Simulation summary

Crystal; Symmetry; System; Method; Remark; Result; experiment
NbWMo2S8; Pmm2; -; optB88-vdW; doubtful: it includes the strain energy of another functional's geometry; formation energy per atom -1.16 eV atom⁻¹; -
orthorhombic GeO6Si2; C222, No. 21; under an applied pressure of 6 GPa; PW91; -; calculated energy band gap 4.90 eV; -
orthorhombic OTaTe; Cmmm, No. 65; -; r2SCAN meta-GGA; -; formation energy per atom -1.26 eV atom⁻¹; -
tetragonal Ba2O6SnTi; P4/mmm, No. 123; under an applied pressure of 6 GPa; MS2; -; atomic volume 13.0 Å3/atom; -
tetragonal GaO2SSr; P4/mmm, No. 123; -; r2SCAN meta-GGA; -; electronic DOS in a window of about ±0.2 eV centered on the Fermi energy 0.935 states/eV per atom; -
cubic ordered Si0.625Ge0.375; P-43m, No. 215; +1.2% (111) biaxial strain; DFT (PBE); -; CBM effective mass 0.33 mₑ; -
rhombohedral C2Mo3P; R32, No. 155; +2% (0001) biaxial strain; PET-OMat-S (machine-learned potential); -; atomic volume 12.2 Å3/atom; -
monoclinic Mo2ScTa; P2/m, No. 10; -; revTPSS; -; "electronic DOS in a window of about ±0.2 eV centered on the Fermi energy 0.945 states/eV per atom; average electron speed at the Fermi level 4.168 10⁵ m/s"; -
orthorhombic NaH2AlCO5; Imma, No. 74; -; PBE+D3(BJ); -; atomic volume 9.9 Å3/atom; volume 9.84 Å³/atom (diffraction)
tetragonal ordered Ga0.4Al0.6Sb; I-4m2, No. 119; under an applied pressure of 6 GPa; PBE0; -; calculated lowest direct bandgap 2.015 eV; -
AlB2-type B2Ho; -; ε_biax = +2% in the (0001) plane, all other strains zero; WC; doubtful; "electronic DOS in a window of about ±0.2 eV centered on the Fermi energy 4.825 states/eV per atom; spin polarisation near the Fermi level -92.98 %"; -
tetragonal Al3Co; P4/mmm, No. 123; +2.4% (001) biaxial strain; r2SCAN meta-GGA; -; (001) out-of-plane strain -2.805 %; -